Simulation summary

Calculations on Sc3In2N5 (R-3m, no. 166) (+3% biaxial strain in the (0001) plane) with DFT (PBEsol) yield a unit-cell parameter a of 3.331 Å, a unit cell dimension c of 38.27 Å, a density ρ of 5.886 g/cc, a ⟨d_NN⟩ of 2.289 Å, a shortest In nearest-neighbour distance of 2.347 Å and a maximum first-shell In–neighbour separation r_max of 2.349 Å.
With DFT (r2SCAN), we obtain for Hf3ZrO8 (P-42m, no. 111) (-1.5% biaxial strain in the (001) plane) a unit-cell parameter a of 4.991 Å, a unit cell dimension c of 5.247 Å, a density ρ of 9.587 g/cc, a ⟨d_NN⟩ of 2.044 Å, a shortest Zr nearest-neighbour distance of 2.059 Å and a maximum first-shell Zr–neighbour separation r_max of 2.059 Å.
When unstrained LaScO3 (perovskite, Pnma) is measured, the density is 5.786 g/cm³ (from unit-cell volume). Calculations on LaScO3 (P63/mmc) (+3% uniaxial strain along [0001]) with DFT (PBEsol) yield a unit-cell parameter a of 3.702 Å, a unit cell dimension c of 12.59 Å, a density ρ of 5.152 g/cc, a ⟨d_NN⟩ of 2.140 Å, a shortest Sc nearest-neighbour distance of 2.053 Å and a maximum first-shell Sc–neighbour separation r_max of 2.138 Å.
In the lab, YTaO4 (M' monoclinic, P2/c) shows a = 5.295, b = 5.46, c = 5.108 Å (300 K, P2/a setting, powder XRD, on the paper's own axes) and a density of 7.55 g/cm³ (lightly doped phosphor). With DFT (PBEsol), we obtain for M'-YTaO4 (P2/c) (+1% biaxial strain in the (100) plane) a unit-cell parameter a of 5.071 Å, a lattice parameter b of 5.476 Å, a unit cell dimension c of 5.340 Å, a density ρ of 7.531 g/cc, a ⟨d_NN⟩ of 1.981 Å and a shortest Ta nearest-neighbour distance of 1.877 Å.
Calculations on Ge2Si3 (C2/m, no. 12) with DFT (r2SCAN) yield a unit-cell parameter a of 12.95 Å, a lattice parameter b of 3.911 Å, a unit cell dimension c of 9.562 Å, a density ρ of 3.616 g/cc, a ⟨d_NN⟩ of 2.372 Å and a conventional unit-cell parameter β of 119.5 degrees.
Calculations on Zr2V2WRe (C2/m, no. 12) with DFT (PBEsol) yield a unit-cell parameter a of 8.978 Å, a lattice parameter b of 5.233 Å, a unit cell dimension c of 5.216 Å, a density ρ of 10.79 g/cc, a ⟨d_NN⟩ of 2.747 Å and a conventional unit-cell parameter β of 124.7 degrees.
Calculations on Mg3Zn2O5 (I4/mmm, no. 139) (at 20 GPa) with DFT (PBE) yield a unit-cell parameter a of 2.929 Å, a unit cell dimension c of 20.73 Å, a density ρ of 5.297 g/cc and a ⟨d_NN⟩ of 2.051 Å.
With PBE+U, we obtain for Mn2SbNbO7 (Ima2, no. 46) a unit-cell parameter a of 10.62 Å, a lattice parameter b of 7.300 Å and a unit cell dimension c of 7.458 Å.
Experiment gives Al2O3 (α, R-3c) a density of 3.97 g/cm³ (theoretical density). With DFT (PBEsol), we obtain for Al2O3 (R-3) a unit-cell parameter a of 4.816 Å, a unit cell dimension c of 13.44 Å, a density ρ of 3.763 g/cc and a ⟨d_NN⟩ of 1.854 Å.
With DFT (r2SCAN), we obtain for SnGe (Pmma) a unit-cell parameter a of 4.312 Å, a lattice parameter b of 4.337 Å, a unit cell dimension c of 6.171 Å, a density ρ of 5.507 g/cc and a ⟨d_NN⟩ of 2.599 Å.
With PBE+D3(BJ), we obtain for TaNbMo2S8 (Imm2, no. 44) (-1% biaxial strain in the (010) plane) a unit-cell parameter a of 3.192 Å, a lattice parameter b of 24.03 Å, a unit cell dimension c of 5.535 Å, a density ρ of 5.651 g/cc, a ⟨d_NN⟩ of 2.424 Å and a shortest Ta nearest-neighbour distance of 2.438 Å.
When Ag2ZnMnF7 (Imma) is measured, a = 7.408 Å (on the paper's own axes). With PBE+U, we obtain for Ag2ZnMnF7 (Imma, no. 74) a unit-cell parameter a of 7.422 Å, a lattice parameter b of 10.59 Å and a unit cell dimension c of 7.937 Å.
Calculations on InGaSb2 (P3m1, no. 156) with DFT (PBEsol) yield a unit-cell parameter a of 4.452 Å, a unit cell dimension c of 7.358 Å, a density ρ of 5.628 g/cc and a ⟨d_NN⟩ of 2.698 Å.
In the lab, LuMn6Sn6 (P6/mmm) shows a = 5.508, c = 8.989 Å (powder X-ray diffraction). Calculations on kagome LuMn6Sn6 (P6/mmm, no. 191) with DFT (PBE) yield a unit-cell parameter a of 5.433 Å, a unit cell dimension c of 8.965 Å, a density ρ of 8.816 g/cc and a ⟨d_NN⟩ of 2.758 Å.
With PBE+D3(BJ), we obtain for CdHgBr2I2 (Pmm2) a unit-cell parameter a of 4.302 Å, a lattice parameter b of 4.311 Å, a unit cell dimension c of 11.85 Å, a density ρ of 5.493 g/cc and a ⟨d_NN⟩ of 2.720 Å.
In experiments on unstrained Cu2ZnGeTe4 (I-42m), a = 5.954 Å (reported as stannite, Cu/Zn disorder likely, X-ray diffraction). In experiments on unstrained Cu2ZnGeTe4 (stannite, I-42m), the density is 6.067 g/cm³ (300 K, X-ray). Calculations on stannite Cu2ZnGeTe4 (-1.5% uniaxial strain along [001]) with DFT (PBEsol) yield a unit-cell parameter a of 6.025 Å, a unit cell dimension c of 11.68 Å, a density ρ of 6.077 g/cc, a ⟨d_NN⟩ of 2.553 Å, a shortest Te nearest-neighbour distance of 2.523 Å and a maximum first-shell Te–neighbour separation r_max of 2.645 Å.